First-principles data

CaZrIrAl (F-43m) by rSCAN => orientationally averaged effective hole mass (harmonic average) 0.725 mₑ
InGa3BSb5 (No. 160) by vdW-DF-cx => average DOS within approximately ±0.2 eV of the Fermi level 0.054 states/eV per atom
ScTiRu (No. 189) by r²SCAN => formation energy -0.42 eV/atom
MnAl2Pb (P63/mmc) by r²SCAN (remark: doubtful) => highest spin magnetic moment among all atomic sites 3.511 μ_B
La2SbTe (No. 67) by WC => average DOS within approximately ±0.4 eV of the Fermi level 0.500 states/eV per atom
RbKCdO2 (No. 107), under biaxial strain of -3% in the (001) plane by LDA => conduction-band effective mass 0.61 mₑ
BaMg2GaO4F (No. 140) by r²SCAN (remark: doubtful) => orientationally averaged effective hole mass (harmonic average) 2.352 mₑ
InSnBi (No. 107) by RPA@r2SCAN (remark: doubtful: it includes the strain energy of another functional's geometry) => formation energy 0.10 eV/atom
Hf3Pb (No. 221) by RPA@r2SCAN => formation energy -0.03 eV/atom
Ti5WCu4 (No. 123) by MACE-MPA-0 (machine-learned potential) => C44 67.10 GPa, Poisson's ratio from the Hill-averaged bulk and shear moduli 0.346, longitudinal wave velocity of the polycrystalline aggregate 4.845 km s⁻¹, shear sound speed (polycrystalline) 2.351 km s⁻¹, Debye temperature from elastic constants 319.6 K
KAgHgS2 (No. 12), under biaxial strain of -3% in the (010) plane by r²SCAN => conduction-band effective mass 0.20 mₑ
SrRuO3 (I4/mcm) by LDA => average DOS within approximately ±0.2 eV of the Fermi level 0.725 states/eV per atom, spin polarization near E_F -10.86 %, highest spin magnetic moment among all atomic sites 0.876 μ_B; vs experiment: SrRuO3 (Pnma): ordered moment 1.4 μB (for Ru, neutron powder diffraction)
RbReO4 (I41/a), +2% biaxial strain in the (100) plane by PET-MAD-S 1.6 (machine-learned potential) => strain energy 1.236 meV per atom, average in-plane normal stress (+ tensile, − compressive) 0.535 GPa
Mg4IrPtAl2 (No. 187), under biaxial strain of +2% in the (0001) plane by GGA-PBEsol (remark: doubtful) => strain energy 9.429 meV per atom
MgScRhPt (No. 131) by HSE12s => average DOS within approximately ±0.4 eV of the Fermi level 0.238 states/eV per atom
Al4CO4 (No. 36) by evGW0@r2SCAN => calculated direct band gap 6.512 eV, median energy of optical transitions 12.03 eV
BiGa2AlN4 (No. 82) by SCAN (remark: doubtful: it includes the strain energy of another functional's geometry) => formation energy -0.26 eV/atom
C2H6Te2 (No. 19) by rVV10 => orientationally averaged effective hole mass (harmonic average) 0.983 mₑ
Hf4MnCu (No. 123), ε_[100] = +1%, uniaxial by AM05 => net magnetization 0.08 Bohr magnetons per atom
RbCaSbCl6 (No. 149) by GGA-PBEsol => formation energy -1.71 eV/atom
Nb2WCo5 (No. 44), lattice fixed to that of Nb2WMo5 by r2SCAN+rVV10 => average DOS within approximately ±0.2 eV of the Fermi level 1.040 states/eV per atom, spin polarization near E_F -16.57 %, highest spin magnetic moment among all atomic sites 2.103 μ_B
Hf4CN (No. 109) by r²SCAN => formation energy -1.06 eV/atom
KAlBiH (No. 156) by GGA-PBEsol (remark: without LO-TO splitting) => highest optical phonon frequency at Γ 1543 1/cm
MoTe2 (P21/m) by rev-vdW-DF2 => volume 25.5 A^3/atom; vs experiment: MoTe2 (P63/mmc): volume 24.96 Å³/atom (diffraction)